Compound	Symmetry	System	Theory	Remark	Result	experiment
WMoN	R3m	(11-20) surface, 5.7 Å film	r2SCAN	-	N(E) within ~0.2 eV of EF 0.645 states/eV per atom	-
ordered Hf0.5Ti0.5N	#129	(100) surface plane, film 7.8 angstroms in thickness	SCAN	doubtful: it includes the strain energy of another functional's geometry	surface energy 2.84 J m-2	-
Sc2BC2	-	(110) film, thickness ≈ 9 Å, Ga substituted for the outermost Sc	vdW-DF-C09	-	N(E) within ~0.2 eV of EF 0.347 states/eV per atom	-
indium mononitride (InN)	#216	(110) surface plane, film 5.4 angstroms in thickness	LDA	-	conduction band minimum below the vacuum level 4.92 eV	InN (P63mc): electron affinity = 5.8 eV
TaSi4C5	#156	-	PBE	-	N(E) within ~0.4 eV of EF 0.214 states/eV per atom	-
ordered SnS0.75Se0.25	#6	sheet, 1L	HSE06@PBE	-	computed Eg^dir 1.561 eV	SnS0.75Se0.25 (alloy, orthorhombic, Pnma): smallest direct gap = 1.2 eV (film, UV-Vis transmission)
dinickel boride (Ni2B)	#140	-	r2SCAN	-	average volume per atom 8.5 Å³ per atom	volume = 8.82 Å³/atom (diffraction)
face-centered cubic aluminium	-	(111) surface plane, film 13.8 angstroms in thickness	rSCAN	-	surface energy 0.89 J m-2	Al (Fm-3m): mean surface energy = 0.98 J/m² (solid-vapor surface)
stannic pyrophosphate (SnP2O7)	#2	As_O (site 5 of 7), 1/28 substitution	r2SCAN	-	total magnetic moment per cell 1 μ_B; largest single-site spin moment (m_max) 0.314 μ_B	-
Sn2Ge3Se2Te3	#8	(010) surface plane, film 6.3 angstroms in thickness	PBEsol	-	conduction band minimum below the vacuum level 4.30 eV	-
ordered GaSe0.5S0.5	#160	Cd_Ga (next to 1 Ga and 3 S), 25% Cd substitution	LDA	doubtful	total magnetic moment per cell 0.000 μ_B; largest single-site spin moment (m_max) 0.000 μ_B	-
Zr2NbCN2	#44	-	r²SCAN+rVV10	-	N(E) within ~0.4 eV of EF 0.317 states/eV per atom	-